| crystal | symmetry | case | method | theoretical band gap [eV] | experiment |
|---|---|---|---|---|---|
| Ag | Fm-3m | at 4.5 GPa | GGA-PBEsol | 0.0 | Ag (Fm-3m) at ambient pressure: band gap = 0 eV (a metal, no gap) |
| AgCuI2 | P3m1 | - | LDA | 1.3 | - |
| SnPtS4 | P2/m | (100)-plane biaxial strain: -1% | GW (G0W0 from PBE) | 1.5 | - |
| K3TaNb2O9 | Cmmm | (001)-plane biaxial strain: +1.6% | HSE06@PBE | 3.5 | - |
| GaAlO3 | C2/m | at the lattice parameters of InAlO3 | GGA-PBE | 1.9 | GaAlO3 (alloy, R-3c): band gap = 6.45 eV (film, XPS energy-loss onset) |
| CuPt-type In0.5Al0.5P | - | uniaxial strain ε = +2.25% along [11-20] | GW (G0W0 from LDA) | 1.9 | In0.5Al0.5P (alloy, F-43m): smallest direct gap = 2.69 eV (film, 5 K) |
| NbVS2Se2 | P3m1 | at 1.5 GPa | optB86b-vdW | 0.0 | - |
| 3R-MoS2 | R3m | at 1 GPa | PBE0@PBE | 1.8 | - |